Calculated properties

HfMoTi2O8 (P422)
functional: DFT (PBE)
formation energy: -2.7 eV atom⁻¹

ordered Cd$_{0.5}$Zn$_{0.5}$O (No. 160), +1% biaxial strain in the (11-20) plane, other dimensions held
functional: SevenNet-l3i5+D3(BJ) (machine-learned potential)
E$_{strain}$: 2.399 meV/atom
⟨σ$_{∥}$⟩ (tension positive): 2.631 GPa

WMo$_{2}$Si$_{6}$ (No. 21), -1.6% uniaxial strain along [010]
functional: TPSS
volume per atom: 13 A^3/atom

cubic BaZrO$_{3}$ (No. 221)
functional: DFT (PBEsol)
K$_{0}$: 163 GPa

Ba3B2V3O12 (P-62m)
functional: PBE+U
total magnetic moment per atom: 0.1 Bohr magnetons per atom

SrAu$_{5}$ (No. 191), +1.5% uniaxial strain along [0001], other dimensions held
functional: DFT (PBE)
softest optical mode frequency at q = 0 (negative if unstable): 35.57 cm-1

PbCd$_{4}$S$_{5}$ (No. 139)
functional: PET-MAD-S 1.6 (machine-learned potential)
volume per atom: 22 A^3/atom

Pd$_{3}$Co$_{3}$GeSi$_{2}$ (No. 174), spins ferromagnetic
functional: DFT (PBEsol)
N(E) within ~0.4 eV of E$_{F}$: 0.832 states/eV per atom
degree of spin polarisation around E$_{F}$: -45.02 %
largest single-site spin moment (m$_{max}$): 0.645 Bohr magnetons

ZrNb7 (P2/m)
functional: GFN1-xTB (tight binding)
remark: doubtful: it relaxed to a cell whose proportions differ from the given one's by over 8%
volume per atom: 20 A^3/atom

Al3GaO6 (Cm), -3% biaxial strain in the (010) plane
functional: PBE+D3(BJ)
remark: doubtful
reciprocal of the direction-averaged inverse hole effective mass: 3.897 m0

TaVCN (No. 160), on the lattice of TaNbCN
functional: DFT (PBE)
N(E) within ~0.2 eV of E$_{F}$: 0.506 states/eV per atom
average band velocity magnitude at E$_{F}$: 4.064 10⁵ m/s

Pt$_{2}$NiGe$_{2}$ (No. 38), at 2.5 GPa
functional: DFT-LDA
N(E) within ~0.2 eV of E$_{F}$: 0.424 states/eV per atom

antifluorite K$_{2}$S
functional: DFT (PBE)
a-axis length: 7.467 Å
mass per unit volume: 1.759 g/cm³
mean nearest-neighbor separation: 3.233 Å
observed: a = 7.406 Å (anti-fluorite, 298 K), density = 1.74 g/cm³ (cubic, 298 K)

CaMgHfGe$_{2}$ (No. 65), -2% biaxial strain in the (001) plane
functional: DFT (PBEsol)
first-shell Ca bond distance (max.): 3.239 Å
strain component in the direction normal to (001): 1.464 %

Pt$_{5}$Ni$_{3}$Ge$_{2}$Si$_{6}$ (No. 6)
functional: DFT (PBE)
N(E) within ~0.4 eV of E$_{F}$: 0.303 states/eV per atom

ScCuO2 (P3m1)
functional: r2SCAN meta-GGA
calculated lowest direct band-gap energy E$_{dir}$: 1.767 eV
observed: ScCuO2 (3-layer polytype, R-3m): optical gap = 3.88 eV (powder, UV-vis absorption spectra)